TaTiRu₂ (space group No. 123) was studied in PBE, where its N(E) within ~0.2 eV of EF equals 0.823 states/eV per atom and its mean magnitude of the group velocity on the Fermi surface equals 3.315 10⁵ m/s.

Within PBE, ordered PbTe₀.₅S₀.₅ (space group No. 123) (remark: doubtful: the cell and its end members may not have kept one structure) is found to have a mixing enthalpy with respect to Fm3̄m PbS and Fm3̄m PbTe of 85.82 meV per atom.

a K₄HgP₂(112̄0) slab (space group No. 166) (5.6 Å film) was studied in r²SCAN (remark: doubtful: it includes the strain energy of another functional's geometry), where its γ_surf equals 0.28 J/m².

The (001) surface of YSc4N5 (space group I4/m) (6.9 Å film) was studied in PBE, where its average nearest-neighbor distance equals 2.224 Å, its slab thickness between the outermost nuclei equals 4.764 Å and its closest atom–atom distance equals 2.194 Å.

A neutral Ge-on-Si antisite in Si3Ge3N8 (space group R3) (28-atom cell) was studied in LAK, where its computed widest band gap in the vicinity of the Fermi level equals 3.905 eV and its computed gap between the highest occupied and lowest unoccupied levels equals 3.905 eV.

Within HSE06, a germanium atom occupying a gallium lattice site (Ge_Ga) (site 3 of 4) in ordered GaSe₀.₇₅S₀.₂₅ (space group No. 156) (under -2.4% of biaxial strain in the (0001) plane, 1 in 16) is found to have a computed widest band gap in the vicinity of the Fermi level of 1.032 eV and a computed gap between the highest occupied and lowest unoccupied levels of 0.000 eV.

Within r²SCAN, the (001) surface of Ir2Al9 (space group P21/c) (13.1 Å film) (remark: doubtful: it includes the strain energy of another functional's geometry) is found to have a γ_surf of 1.77 J/m².

Within r²SCAN, a mercury atom occupying an indium lattice site (Hg_In) (next to 4 Sb) in In₃PSb₂ (space group No. 156) (1 in 12) is found to have an a-axis lattice constant of 4.453 Å, a length of lattice vector c of 11.10 Å, a mean dopant–neighbour distance over the 4 closest atoms of 2.765 Å and a lattice volume change on a per-atom basis of -0.606 %.

As measured, ZnSe (F-43m) has an ionisation energy of 6.82 eV (vacuum-cleaved surface). a wurtzite ZnSe(101̄0) slab (space group No. 186) (6.9 Å film) was studied in HSE06@PBE, where its E_vac − E_VBM equals 6.34 eV.

A scandium atom occupying a zirconium lattice site (Sc_Zr) in cubic BaZrO₃ (1 in 8) was studied in HSE06, where its computed gap between the highest occupied and lowest unoccupied levels equals 0.000 eV.

Neutral gallium on the arsenic site (Ga_As) (site 1 of 2) in ordered GaP₀.₂₅As₀.₇₅ (space group No. 121) (32-atom cell, from the pure elements) was studied in SevenNet-0 (machine-learned potential), where its formation energy E_f equals 1.29 eV.

When the (111) surface of Pd (Fm-3m) is measured, the work function is 5.55 eV ((111) face). Within PBE, the (111) surface of Pd (space group Fm-3m) (9.0 Å film) is found to have a vacuum work function of 5.23 eV.

a Hg₃S₂Te(112̄0) slab (space group No. 156) (4.4 Å film) was studied in HSE06, where its electron affinity χ equals 3.81 eV.

Within PBE+D3, Si₂CGe (space group No. 160) is found to have a N(E) within ~0.4 eV of EF of 0.177 states/eV per atom.

An iodine atom occupying a sulfur lattice site (I_S) in a sheet of GaS (1 in 18) was studied in PBE (remark: doubtful: the moment doesn't fit the electron count, so bands are partly filled on this k-mesh), where its total spin magnetic moment of the cell equals 0.500 Bohr magnetons and its largest single-site spin moment (m_max) equals 0.012 Bohr magnetons.

ordered K₂AgSb₀.₅As₀.₅ (space group No. 38) was studied in PBE, where its mass density equals 3.559 g/cm^3, its average nearest-neighbor distance equals 3.050 Å, its a-axis lattice constant equals 6.273 Å, its cell length b equals 10.38 Å, its length of lattice vector c equals 8.147 Å and its As–neighbour distance averaged over the 2 closest atoms equals 2.564 Å.

SrPbTiSnO₆ (space group No. 216) was studied in PBEsol (remark: doubtful), where its direction-averaged hole mass mh (harmonic mean) equals 1.228 m_0.

ordered Hf₀.₅Ti₀.₅NCl (space group No. 25) was studied in PBE+D3(BJ), where its a-axis lattice constant equals 3.370 Å, its cell length b equals 4.030 Å, its length of lattice vector c equals 7.882 Å, its mass density equals 5.046 g/cm^3, its average nearest-neighbor distance equals 2.201 Å and its average layer-to-layer distance equals 7.882 Å.

an AlBN₂(112̄0) slab (space group No. 156) (4.3 Å film) was studied in PET-MAD-S 1.6+D3(BJ) (machine-learned potential), where its γ_surf equals 1.73 J/m².

In the lab, CrSb2 (phase not stated) shows an ordered moment of 1.94 μB (for Cr, 4 K, neutron diffraction). Within PBEsol, CuAl2-type CrSb₂ is found to have a N(E) within ~0.4 eV of EF of 0.674 states/eV per atom, a spin polarization near EF of 18.96 % and a largest single-site spin moment (m_max) of 1.983 Bohr magnetons.

Within HSE06, Zn5S3SeTe (space group Imm2) is found to have a computed direct gap Eg,dir of 2.258 eV.

a SrSnN₂(100) slab (space group No. 129) (8.0 Å film) was studied in PBE, where its average nearest-neighbor distance equals 2.185 Å, its slab thickness between the outermost nuclei equals 6.149 Å and its closest atom–atom distance equals 2.016 Å.

Experimentally, SnO2 (P42/mnm) has an electron affinity of 4.8 eV. Within LDA, a rutile SnO₂(001) slab (8.0 Å film) is found to have an electron affinity χ of 6.20 eV.

Within PBE+D3, a CdZnNCl(112̄0) slab (space group No. 160) (6.9 Å film) is found to have an E_vac − E_VBM of 4.73 eV.